Calculated properties

We ran PET-OMat-S (machine-learned potential) on monoclinic Pd$_2$CoRuSi$_8$ in P2/m, No. 10 (at 2.5 GPa) (remark: doubtful: it relaxed to a cell whose proportions differ from the given one's by over 8%) and found that its volume is 15 Å³ per atom. Measurements on AlTaO4 (C2/m) find a volume of 11.73 Å³/atom (diffraction). When tetragonal aluminum tantalate in P-4m2, No. 115 is calculated with r2SCAN, the volume is 10 Å³ per atom. When tetragonal ordered Sc$_{0.5}$Ga$_{0.5}$BN$_2$ in P-42m, No. 111 is calculated with PET-OMat-S (machine-learned potential), the volume is 9 Å³ per atom. As measured, Bi2O2Se (I4/mmm) has a volume of 18.49 Å³/atom (diffraction). When tetragonal bismuth oxyselenide in I4/mmm, No. 139 is calculated with PBEsol, the volume is 18 Å³ per atom. In the lab, KI (Fm-3m) shows a volume of 43.78 Å³/atom (diffraction). When NaCl-type potassium iodide is calculated with RPBE, the volume is 50 Å³ per atom. When trigonal ordered Hg$_{0.5}$Zn$_{0.5}$Se in P3m1, No. 156 (-2.4% uniaxial strain along [1-100]) is calculated with PBEsol, the volume is 25 Å³ per atom. We ran PET-OMat-S (machine-learned potential) on rhombohedral InAg$_2$Ba in R-3m, No. 166 and found that its volume is 30 Å³ per atom. When triclinic Cr$_3$CoLi$_2$O$_8$ in P-1, No. 2 is calculated with PBE+U, the volume is 10 Å³ per atom. We ran PW91 on hexagonal LuCsS$_2$ in P6$_3$/mmc, No. 194 and found that its volume is 28 Å³ per atom. When rhombohedral ordered Hf$_{0.5}$Zr$_{0.5}$S$_2$ in R-3m, No. 166 is calculated with PBEsol, the volume is 18 Å³ per atom. When Ba3ZrSn2O9 in P4/mmm is calculated with PBEsol, the volume is 14 Å³ per atom. Experiment gives CuSc (Pm-3m) a volume of 17.26 Å³/atom (diffraction). We ran SevenNet-0 (machine-learned potential) on CsCl-type CuSc and found that its volume is 17 Å³ per atom. We ran PBEsol on tetragonal ScBN$_2$ in P4/mmm, No. 123 and found that its volume is 9 Å³ per atom. When YSb (Fm-3m) is measured, the volume is 29.28 Å³/atom (diffraction). We ran LAK on rock-salt YSb in Fm-3m and found that its volume is 31 Å³ per atom. When monoclinic ordered In$_{0.5}$Ga$_{0.5}$P$_{0.5}$Sb$_{0.5}$ in Pm, No. 6 is calculated with PBEsol, the volume is 27 Å³ per atom. Experimentally, Ni (Fm-3m) has a volume of 10.94 Å³/atom (293 K, diffraction). We ran r2SCAN on fcc nickel and found that its volume is 11 Å³ per atom. We ran PBE on In3Al2AsSb4 in R3m and found that its volume is 33 Å³ per atom. Experiment gives PbZrO3 (Pbam) a volume of 14.27 Å³/atom (100 K, diffraction). When tetragonal PZO in P4mm, No. 99 is calculated with revTPSS, the volume is 15 Å³ per atom. We ran rev-vdW-DF2 on hexagonal ordered W$_{0.5}$Mo$_{0.5}$S$_2$ in P-6m2, No. 187 and found that its volume is 18 Å³ per atom. We ran PBE on PbMg3Se2Te2 in R3m and found that its volume is 26 Å³ per atom. We ran PET-MAD-S 1.6+D3(BJ) (machine-learned potential) on hexagonal ordered MoS$_{1.5}$Se$_{0.5}$ in P-6m2, No. 187 (P-6m2 order with 20% unlike pairs) and found that its volume is 18 Å³ per atom. When trigonal AlGaInAs$_3$ in P3m1, No. 156 is calculated with PW91, the volume is 25 Å³ per atom. We ran PET-OMat-S (machine-learned potential) on trigonal GaIn$_5$As$_6$ in P3m1, No. 156 and found that its volume is 29 Å³ per atom. We ran PBE on cubic Bi$_2$Au in Fm-3m, No. 225 and found that its volume is 30 Å³ per atom.